| compound | space group | system | expt. | functional | remark | result |
|---|---|---|---|---|---|---|
| orthorhombic BaTiO3 | - | -3% equibiaxial strain in (001) | unstrained BaTiO3 (Amm2): volume 12.85 Å³/atom (diffraction) | PET-OMAD-S (machine-learned potential) | - | mean atomic volume 12.2 Å³ per atom |
| NiAs-type ZrTe | - | - | volume 22.49 Å³/atom (diffraction) | MACE-MPA-0 (machine-learned potential) | - | mean atomic volume 24.0 Å³ per atom |
| tetragonal Ru7Ni intermetallic | P4/mmm | - | - | DFT (LDA) | - | lattice constant a 4.388 Å; lattice parameter c 5.461 Å; density 12.10 g/cc; mean nearest-neighbor separation 2.561 Å |
| triclinic K3Mn2CoF9 (potassium manganese cobalt fluoride) | P-1 | - | - | PBE+U | - | mean atomic volume 15.4 Å³ per atom |
| rhombohedral ScIn2GaO6 (scandium indium gallium oxide) | R3 | - | - | MACE-MPA-0 (machine-learned potential) | without LO-TO splitting | ω_max(Γ) 612 cm⁻¹ |
| tetragonal ZrS2 (zirconium sulfide) | I41/amd | - | - | PBE+D3(BJ) | - | total-energy difference E − E_P21/c 102.0 meV/atom |
| rhombohedral ordered Mg0.5Zn0.5SnO3 | R3 | fixed MgZnGe2O6 cell | - | DFT-r2SCAN | - | m_h* (harmonic average over directions) 1.835 m₀ |
| monoclinic Mn3PtTe4 (manganese platinum telluride) | C2/m | alternating spin-up and spin-down (010) planes | - | DFT-PBEsol | - | density of electronic states g(E) within roughly 0.4 eV on either side of the Fermi level 0.790 states/eV per atom; maximum site-projected spin moment 3.324 Bohr magnetons; energy relative to the FM-initialized state 20.78 meV per Mn atom |
| LiPd2Sb | Fm-3m | - | - | DFT-PBE | - | elastic constant C44 52.85 GPa; isotropic Poisson ratio (VRH) 0.376 |
| NbReSe4 | P-6m2 | - | - | PBE+D3(BJ) | - | density of electronic states g(E) within roughly 0.2 eV on either side of the Fermi level 0.784 states/eV per atom |
| trigonal ordered Ta0.5Nb0.5S2 | P-3m1 | +2.4% strain applied along the [1-100] axis | - | PBE+D3(BJ) | - | lattice constant a 3.381 Å; lattice parameter c 22.92 Å; density 5.970 g/cc; mean nearest-neighbor separation 2.469 Å; min. Nb–1NN distance 2.469 Å; first-shell Nb bond distance (max.) 2.480 Å |
| 2H-WSSe | P63mc | +2% biaxial strain in the (0001) plane, other dimensions held | - | r2SCAN+D3(BJ) | - | mean nearest-neighbor separation 2.464 Å; min. Se–1NN distance 2.538 Å; first-shell Se bond distance (max.) 2.538 Å |